DFT results

* silver indium ditelluride (#121): GAM (remark: without LO-TO splitting) highest optical phonon frequency at Γ 178 cm-1 [lab value: AgInTe2 (I-42d): highest zone-centre phonon 168 cm⁻¹ (far-infrared reflectivity)]
* Mg4ZnO5 (Immm), at 8 GPa: TM calculated band gap 3.6 eV
* Cd3 Mg1 S2 Se2 (#160): DFT-LDA mean atomic volume 25 Å^3/atom
* rock-salt titanium(IV) carbide (#225), +0.75% uniaxial strain along [001]: PET-MAD-S 1.6 (machine-learned potential) mean atomic volume 10 Å^3/atom [lab value: unstrained TiC (Fm-3m): volume 10.13 Å³/atom (diffraction)]
* LiZrNO (Pmmn): GGA-PBEsol highest phonon frequency at q = 0 for the cell used in the calculation 593.1 cm-1
* GaAlPSb (Pmc21): MS2 me* 0.19 m0
* La2 Ni1 Zn1 (#38), at 6 GPa: GGA-PBEsol a-axis length 4.270 Å, lattice constant b 3.688 Å, c-axis lattice parameter 10.79 Å, calculated density 7.852 g/cm3, average distance from each atom to its closest neighbor 2.708 Å, shortest Ni–neighbor distance in the first coordination shell 2.480 Å
* Mo1 S3 Se5 W3 (#156), +2% biaxial strain in the (0001) plane: r2SCAN+D3(BJ) a-axis length 3.312 Å, c-axis lattice parameter 25.44 Å, calculated density 7.823 g/cm3, average distance from each atom to its closest neighbor 2.482 Å, shortest Se–neighbor distance in the first coordination shell 2.526 Å, longest Se–neighbour distance in the first coordination sphere 2.538 Å
* ordered Mo0.75W0.25O3 (#1), +3% biaxial strain in the (001) plane, other dimensions held: r²SCAN strain energy per atom 6.488 meV atom⁻¹, average in-plane stress (tensile positive) 2.495 GPa
* half-Heusler ZrRuTe: PET-MAD-S 1.6 (machine-learned potential) mean atomic volume 21 Å^3/atom
* MoTaV2Ge2 (P4mm): HSE DOS within ~0.2 eV of EF 0.540 states/eV per atom
* NbMo2Al9 (Fmmm): HSE E_form -0.4 eV per atom
* ordered Sn0.125Si0.875 (#160): revM06 calculated direct band gap 2.270 eV
* ScZnAlO4 (R3m), +1.2% uniaxial strain along [0001]: rigid-ion Morse (force field) mean atomic volume 11 Å^3/atom
* phosphonium bromide (#129): HSE06+D3 min. optical phonon freq. at Γ (imag. as negative) 62.61 cm-1
* NiAs-type SnCu (P63/mmc): r2SCAN+SOC mean atomic volume 19 Å^3/atom [lab value: volume 19.33 Å³/atom (diffraction)]